We ran r²SCAN+U on Cd2FeO4 (cadmium iron oxide) (No. 14) and found that its volume is 11.8 Å³ per atom.
When SrMgSiS4 (No. 82) is calculated with r²SCAN+rVV10, the net moment is 0.00 μB per atom.
When Ti(SeO3)2 (No. 4) is calculated with r²SCAN+rVV10, the volume is 13.5 Å³ per atom. Experiment gives Ti(SeO3)2 (P21/c) a volume of 13.75 Å³/atom (diffraction).
We ran r²SCAN on RbAc2GaS5 (rubidium actinium gallium sulfide) (No. 140) and found that its volume is 26.7 Å³ per atom.
When GdPt2 (P63/mmc) is calculated with r²SCAN, the largest atomic moment is 7.11 μB, the magnetisation is 1.47 T, the size of the spin polarisation at Fermi level is 10 % and the lead of parallel spins over the best other order is 5 meV per magnetic atom. Experiment gives GdPt2 (Fd-3m) a net moment of 2.33 μB/atom (roughly, by magnetic measurements).
When BaAs3 (barium arsenide) (No. 12) is calculated with r²SCAN+rVV10, the shear modulus is 26 GPa and the Young's modulus is 64 GPa.
When SrIr2Sb2 (strontium iridium antimonide) (No. 139) is calculated with r²SCAN, the density is 10.08 g/cm³, the cohesive energy is 4.72 eV/atom and the states at Fermi level is 0.40 per eV per atom.
When perovskite RbMnF3 is calculated with HSE06, the energy of formation is -2.94 eV per atom.
When Heusler Cu2TiIn (Fm-3m) is calculated with r²SCAN, the volume is 14.9 Å³ per atom. Measurements on Cu2TiIn (Fm-3m) find a volume of 15.05 Å³/atom (diffraction).
When Nb2NiC2 (niobium nickel carbide) (No. 139) is calculated with r²SCAN, the density is 7.77 g/cm³, the energy above competing phases is -31 meV/atom, the cohesive energy is 7.09 eV/atom and the states at Fermi level is 0.30 per eV per atom.
When Mn5AsTe8 (No. 156) is calculated with r²SCAN+rVV10, the volume is 25.9 Å³ per atom.
When Ti3BeBO (No. 63) is calculated with GGA-PBE, the shear modulus is 135.1 GPa and the Young's modulus is 325 GPa.